r2SCAN run on BiVC2, freestanding sheet finished: theoretical VBM–CBM gap = 0.79 eV
GW (G0W0@PBE) run on Tl3AsSeS2 [Cm, No. 8] finished: theoretical VBM–CBM gap = 1.20 eV
HSE06@PBE run on zirconium orthosilicate [I-4m2, No. 119], (100) face, 5.6 Å thick film finished: theoretical VBM–CBM gap = 5.04 eV [measured: bulk ZrSiO4 (phase not stated): band gap = 6.5 eV (approximate)]
HSE06 run on HfTiO4 [I41md] finished: theoretical VBM–CBM gap = 3.96 eV [measured: HfTiO4 (orthorhombic, Pbcn): optical gap = 3.42 eV (film, as deposited, indirect allowed transition, XPS Hf:Ti 0.48:0.52, optical absorption)]
r²SCAN+D3(BJ) run on ordered AlSe0.5S0.5 [R3m, No. 160], freestanding sheet, 3 monolayers finished: theoretical VBM–CBM gap = 1.85 eV
r2SCAN run on MgHg2, slab model of the (001) surface, film thickness ~14 Å, plane indexed on the ordered lattice, Ag replacing the outermost Hg atoms finished: theoretical VBM–CBM gap = 0.00 eV
PBE run on NaCl-type zinc sulphide finished: theoretical VBM–CBM gap = 0.00 eV [measured: ZnS (sphalerite, F-43m): band gap = 3.6 eV (at Γ)]
WC run on orthorhombic MgGeN2 [Pna21], (100) surface, 13.7 Å film finished: theoretical VBM–CBM gap = 1.49 eV [measured: MgGeN2 (Pna21): band gap = 4.28 eV (film, optical transmittance)]
HSEsol run on Rb2SeBr6 [I4/mmm] finished: theoretical VBM–CBM gap = 2.62 eV
HSE06@PBE run on ordered Si0.5Ge2.5N4 [R-3m, No. 166] finished: theoretical VBM–CBM gap = 3.26 eV
PBE+D3(BJ) run on rock-salt zinc(II) oxide finished: theoretical VBM–CBM gap = 0.77 eV [measured: ZnO (hexagonal, P63mc): band gap = 3.3 eV]
PBE run on MnFe2Co [P3m1, No. 156] finished: theoretical VBM–CBM gap = 0.00 eV
rev-vdW-DF2 run on ordered PbSn0.5Ge0.5S2 [Pm, No. 6], freestanding sheet, layer number N = 1 finished: theoretical VBM–CBM gap = 0.97 eV
LDA run on gallium antimonide [Pa-3, No. 205] finished: theoretical VBM–CBM gap = 0.00 eV [measured: GaSb (phase not stated): band gap = 0.7 eV (direct, Γ15v-Γ1c transition)]
LDA run on PdHg, (110) film, about 11 Å thick, with In for the outermost Hg finished: theoretical VBM–CBM gap = 0.00 eV
PBE run on ordered Hf0.5Zr0.5O2 [P-421m, No. 113], (001) face, 6.4 Å thick film finished: theoretical VBM–CBM gap = 3.99 eV
r2SCAN run on Hf2TiC3 [I4/mmm, No. 139], (001) face, 13.5 Å thick film finished: theoretical VBM–CBM gap = 0.00 eV
PBE run on TiNbB2 [Amm2], (010) surface, 8.2 Å film finished: theoretical VBM–CBM gap = 0.00 eV
PBE run on La4N2S3 [Pnnm, No. 58] finished: theoretical VBM–CBM gap = 1.18 eV
PBEsol run on ordered Zn0.5Cd0.5P2 [F222, No. 22] finished: theoretical VBM–CBM gap = 0.85 eV
PBE run on yttria [R-3c, No. 167] finished: theoretical VBM–CBM gap = 4.57 eV [measured: Y2O3 (Ia-3): band gap = 5.6 eV (approximate value)]
HSE06@PBE run on HfZrSnGeO8 [Pm] finished: theoretical VBM–CBM gap = 3.85 eV
HSE06@PBE run on Bi4Sb2TeS8, sheet finished: theoretical VBM–CBM gap = 1.21 eV
PBE+D3(BJ) run on Bi2Te2S [R-3m, No. 166] (remark: doubtful: the gap is so narrow that the bands may be crossed or inverted) finished: theoretical VBM–CBM gap = 0.07 eV [measured: band gap = 0.22 eV (polycrystal, from the Seebeck coefficient against temperature)]